First-principles data

- orthorhombic Sn₃SiO₈ (space group Cmmm): MACE-MPA-0 (machine-learned potential) volume per atom 11 Å^3/atom
- InSc2N3 (space group Immm), (001) surface, 9.6 Å film: optB88-vdW E_vac − E_VBM 4.1 eV
- trigonal SnSSe (space group P3̄m1), atomically thin sheet, 3-layer slab: PBE0@PBE theoretical Eg (direct) 2.600 eV
- orthorhombic AgTaS₃ (space group Cmcm), neutral sulfur vacancy (V_S) (10-fold site), 30-atom host supercell: r2SCAN average DOS within approximately ±0.4 eV of the Fermi level 0.231 states/eV per atom
- PdNb₂S₃Se₃, neutral niobium vacancy (V_Nb) (next to 4 S and 3 Se) in a sheet, 27-atom supercell, elemental reference states: PET-OMat-S (machine-learned potential) E_f 5.1 eV
- tetragonal Zr₂Ge₂PCl (space group P4mm), tin at the germanium position (Sn_Ge), on 1 of 8 sublattice sites: revPBE (remark: doubtful) average DOS within approximately ±0.4 eV of the Fermi level 0.245 states/eV per atom
- alpha-SnO, atomically thin sheet, 2-layer slab: rev-vdW-DF2 conduction band minimum below the vacuum level 3.7 eV; vs expt.: SnO (P4/nmm): electron affinity = 3.8 eV (printed film about 4 nm thick, UPS)
- tetragonal BaAl₄ (space group I4/mmm), germanium at the aluminum position (Ge_Al) (5-fold site), +1.5% biaxial strain in the (001) plane, 1/20 doping: PBE average DOS within approximately ±0.4 eV of the Fermi level 0.314 states/eV per atom
- NbMoSe4 (space group P-6m2), Cl substituting for Se (next to 3 Nb), 1 in 16: MACE-MPA-0 (machine-learned potential) (remark: doubtful: it includes the strain energy of another functional's geometry) substitution energy -0.9 eV
- rhombohedral PdAu (space group R3̄m), (101̄0) face, 6.5 Å thick: PBEsol average nearest-neighbor distance 2.733 angstrom, z_max − z_min of the slab's atomic positions 5.516 angstrom, shortest interatomic distance d_min 2.675 angstrom
- KO3Cl phase II (space group R3m), (11-20) surface, 17.1 Å film: HSE06@PBE conduction band minimum below the vacuum level 0.8 eV
- HfRu, (110) film, about 9 Å thick, with Ti for the outermost Hf: PBE average DOS within approximately ±0.2 eV of the Fermi level 0.759 states/eV per atom
- cubic Tl₃VSe₄ (space group I4̄3m), phosphorus at the selenium position (P_Se), dopant: P, 6.25%: revPBE cell spin magnetic moment 0.996 μ_B, maximum local spin moment 0.346 μ_B
- orthorhombic Pt₂GeSi (space group Pmn2₁), (100) face, 5.4 Å thick: PBEsol (remark: doubtful) average DOS within approximately ±0.2 eV of the Fermi level 0.450 states/eV per atom
- Ir4Cd (space group R-3m), (10-11) surface, 9.5 Å film: r2SCAN average DOS within approximately ±0.2 eV of the Fermi level 1.084 states/eV per atom
- monoclinic TiSn₃S₇Se (space group Cm), aluminum at the tin position (Al_Sn) (next to 6 S), on 1 of 6 sublattice sites: r2SCAN theoretical largest energy gap near the Fermi level 0.554 eV, theoretical highest occupied to lowest unoccupied eigenvalue gap 0.000 eV
- cubic YBi₃Se₄ (space group Pm3̄m): MACE-MPA-0 (machine-learned potential) volume per atom 28 Å^3/atom
- rhombohedral Ga₃B₂As₄Sb (space group R3m), (112̄0) face, 3.9 Å thick: PBE conduction band minimum below the vacuum level 4.0 eV
- monoclinic InGa₅N₆ (space group Cm): PET-MAD-S 1.6 (machine-learned potential) isotropic shear modulus μ (Hill approximation) 96.88 GPa, VRH Young's modulus 246.4 GPa
- wurtzite MgO, (112̄0) face, 9.9 Å thick: PBEsol γ_surf 1.5 J/m^2; vs expt.: MgO (Fm-3m): mean surface energy = 1 J/m² (298 K)
- rhombohedral ScAlMgO₄ (space group R3m): PBEsol volume per atom 11 Å^3/atom
- Rh, (111) film, about 11 Å thick, with Au for the outermost Rh: WC theoretical band gap 0.0 eV
- hexagonal Hg₃Li (space group P6₃/mmc), (0001) face, 9.6 Å thick: r2SCAN (remark: doubtful: it includes the strain energy of another functional's geometry) γ_surf 0.5 J/m^2
- monoclinic NaLiTaNbO₆ (space group C2): HSE06@PBE theoretical largest energy gap near the Fermi level 5.845 eV, theoretical highest occupied to lowest unoccupied eigenvalue gap 5.845 eV
- β-cristobalite SiO₂ (space group I4̄2d), (110) face, 10.7 Å thick: r2SCAN conduction band minimum below the vacuum level 4.3 eV; vs expt.: SiO2 (amorphous): electron affinity = 0.9 eV (298 K)
- InP: WC (remark: doubtful: it includes the strain energy of another functional's geometry) ΔEf -0.2 eV/atom; vs expt.: formation enthalpy = -75 kJ/mol (298 K, thermochemical tables)
- B1 LiCl, (110) face, 19.7 Å thick: HSE06@PBE theoretical band gap 6.4 eV; vs expt.: bulk LiCl (Fm-3m): band gap = 9.4 eV
- ScAg₂, (001) thin film, around 14 angstroms thick, outermost silver swapped out for zinc: PBEsol WF 4.5 eV
- trigonal SnGe₂ (space group P3̄m1): PBE average DOS within approximately ±0.2 eV of the Fermi level 0.065 states/eV per atom
- rock-salt ScN, (001) face, 18.0 Å thick: PBEsol WF 3.6 eV
- trigonal TiZr₃SSe₇ (space group P3m1): PBE+D3(BJ) average DOS within approximately ±0.4 eV of the Fermi level 0.201 states/eV per atom
- monoclinic Cu₃In₂AlO₆ (space group C2/m), (100) face, 21.4 Å thick: LDA E_vac − E_VBM 6.1 eV